At the DFT-r2SCAN level, CdHg3S2Te2 (R3m) (-2% uniaxial strain along [1-100]) shows an average volume per atom of 30 Å^3/atom.
According to DFT-r2SCAN, Cd7BeS6Se2 (P3m1) (+2% biaxial strain in the (11-20) plane) has an average volume per atom of 25 Å^3/atom.
At the rev-vdW-DF2 level, monoclinic Zr2TiPtSe8 (P2/m) shows an average volume per atom of 23 Å^3/atom.
At the vdW-DF-cx level, rhombohedral Ta2W3 (R-3m) (uniaxially strained by -4.5% along [0001]) shows an average volume per atom of 16 Å^3/atom.
According to r2SCAN+D3(BJ), triclinic C6H3I2NSe3 (P-1) has an average volume per atom of 18 Å^3/atom.
According to DFT-PBEsol, rhombohedral PbAl2ZrO6 (R32) has an average volume per atom of 10 Å^3/atom.
At the DFT-r2SCAN level, orthorhombic Hg2ZnTe3 (Immm) shows an average volume per atom of 27 Å^3/atom.
According to DFT-PBEsol, orthorhombic Sr2Cu2O5 (Pbam) (uniaxially strained by -2% along [001]) has an average volume per atom of 12 Å^3/atom.
According to r2SCAN+rVV10, FeC4O4 (Ibam) (-1% uniaxial strain along [100]) has an average volume per atom of 13 Å^3/atom.
At the HISS level, orthorhombic TiNi3Au2 (Cmmm) shows an average volume per atom of 13 Å^3/atom.
According to DFT-PBEsol, rhombohedral Hf5Tl2N3 (R-3m) has an average volume per atom of 15 Å^3/atom.
According to DFT-PBEsol, tetragonal MoZrTi2O8 (P422) has an average volume per atom of 10 Å^3/atom.
At the MACE-MPA-0 (machine-learned potential) level, monoclinic Li2CdPbO4 (P2/m) shows an average volume per atom of 12 Å^3/atom.
According to DFT-PBEsol, Sr2CaZr3O9 (Pm) has an average volume per atom of 13 Å^3/atom.
According to vdW-DF3-opt2, cubic SrPbGe2O6 (Fm-3m) (uniaxially strained by -1.5% along [111]) has an average volume per atom of 11 Å^3/atom.
At the PET-OMat-S+D3(BJ) (machine-learned potential) level, rhombohedral BiZnPTe (R-3m) (-0.5% biaxial strain parallel to (0001)) shows an average volume per atom of 25 Å^3/atom.
According to CHGNet 0.3.0 (machine-learned potential), orthorhombic LaNi (Cmcm) (-1% biaxial strain parallel to (001)) has an average volume per atom of 23 Å^3/atom.
According to DFT-r2SCAN, tetragonal BaIrPb (P4/nmm) (at 4 GPa) has an average volume per atom of 27 Å^3/atom.
According to DFT (LDA), orthorhombic Ti3SiC (Cmcm) has an average volume per atom of 13 Å^3/atom.
At the MACE-MPA-0 (machine-learned potential) level, rhombohedral Y5La3Sb8 (R-3m) shows an average volume per atom of 32 Å^3/atom.
According to r2SCAN+rVV10, orthorhombic ScHfPd4Si2 (Amm2) has an average volume per atom of 16 Å^3/atom.
According to PET-OMAD-S (machine-learned potential), tetragonal ordered BeS0.5Se0.5 (I-42d) (-3% biaxial strain parallel to (100)) has an average volume per atom of 15 Å^3/atom.
Experiment gives unstrained SrNbO3 (Pnma) a volume of 13.07 Å³/atom (diffraction). At the DFT-PBEsol level, cubic perovskite SrNbO3 (Pm-3m) (-0.8% biaxial strain parallel to (111)) shows an average volume per atom of 13 Å^3/atom.
According to CHGNet 0.3.0 (machine-learned potential), tetragonal Mn4Ni5 (I4/mmm) (+3% biaxial strain parallel to (001)) (remark: not the ground state) has an average volume per atom of 12 Å^3/atom.
Experiment gives C16H6S6 (C2/c) at ambient pressure a volume of 12.73 Å³/atom (160 K, diffraction). At the HSE06+D3(BJ) level, C16H6S6 (C2/c) (at 2 GPa) shows an average volume per atom of 11 Å^3/atom.
At the DFT-r2SCAN level, LiHg2InSe2S2 (P-4) (-1% biaxial strain in the (001) plane) shows an average volume per atom of 26 Å^3/atom.
At the r2SCAN+rVV10 level, SnHg4SeTe4 (Imm2) shows an average volume per atom of 35 Å^3/atom.
According to PET-OMAD-S (machine-learned potential), orthorhombic CuCd2ScTe4 (Ama2) has an average volume per atom of 32 Å^3/atom.
According to DFT-PBEsol, Co7Ge (Fm-3m) has an average volume per atom of 11 Å^3/atom.
According to DFT-PBEsol, triclinic MgZn3Hg2S6 (P1) has an average volume per atom of 22 Å^3/atom.
At the MACE-MPA-0 (machine-learned potential) level, K4Pt2Te3Se (Cm) (-0.8% biaxial strain in the (100) plane) shows an average volume per atom of 32 Å^3/atom.
At the DFT-HSE06 level, UCo4Sn (F-43m) (+1% uniaxial strain along [111]) shows an average volume per atom of 13 Å^3/atom.